With r2SCAN, we obtain for C14 YOs<sub>2</sub> a formation enthalpy of -0.3 eV/atom. When it is measured, the formation enthalpy is -74.4 kJ/mol (powder, direct synthesis calorimetry at 1473 K).

With LDA, we obtain for FeAl2O4 [Fd-3m] a formation enthalpy of -2.7 eV/atom. In experiments on it, the formation enthalpy is -1985 kJ/mol.

Calculations on HgSb4S8 [C2/c] with vdW-DF2 yield a formation enthalpy of -0.3 eV/atom.

Calculations on Ca<sub>4</sub>LaO(BO<sub>3</sub>)<sub>3</sub> [Cm] with LDA yield a formation enthalpy of -3.3 eV/atom.

With revTPSS, we obtain for wolframite-type InTaO<sub>4</sub> a formation enthalpy of -2.4 eV/atom.

Calculations on α-SnO [P4/nmm] with r²SCAN0 yield a formation enthalpy of -1.3 eV/atom. Experimentally, it has a formation enthalpy of -286.2 kJ/mol, or -1.483 eV/atom (298 K).

With PBEsol, we obtain for wurtzite-derived ZnSiN<sub>2</sub> a formation enthalpy of -0.9 eV/atom.

Calculations on PbFeO(BO<sub>3</sub>) [Pnma] with LAK yield a formation enthalpy of -2.0 eV/atom.

With LDA, we obtain for Zn<sub>2</sub>In<sub>2</sub>S<sub>5</sub> [R3m] a formation enthalpy of -0.6 eV/atom.

Calculations on CdP<sub>4</sub> [P2<sub>1</sub>/c] with r2SCAN yield a formation enthalpy of -0.1 eV/atom.

Calculations on chalcopyrite AgGaSe<sub>2</sub> with OFR2 yield a formation enthalpy of -0.5 eV/atom. Measurements on it find a formation enthalpy of -239.4 kJ/mol (298 K, EMF).

Calculations on CsCl-type GdRh with r2SCAN yield a formation enthalpy of -0.8 eV/atom. Experiment gives it a formation enthalpy of -140 kJ/mol (298 K, high temperature calorimetry).

Calculations on inverse spinel CoGa<sub>2</sub>O<sub>4</sub> [Imma] with revPBE+D3 (remark: D3 may have made this false) yield a formation enthalpy of -1.5 eV/atom.

With r²SCAN+rVV10, corrected for spin-orbit coupling, we obtain for 2H-WSe<sub>2</sub> a formation enthalpy of -0.6 eV/atom. Experimentally, it has a formation enthalpy of -0.6409 eV/atom (powder, 298.15 K, fluorine combustion calorimetry).

Calculations on FeSi-type PtAl with r²SCAN-L yield a formation enthalpy of -1.0 eV/atom. Experimentally, it has a formation enthalpy of -47.95 kcal/mol (298 K).

With r²SCAN+D4, we obtain for zinc-blende CuCl a formation enthalpy of -0.6 eV/atom. When it is measured, the formation enthalpy is -32.6 kcal/mol (298 K).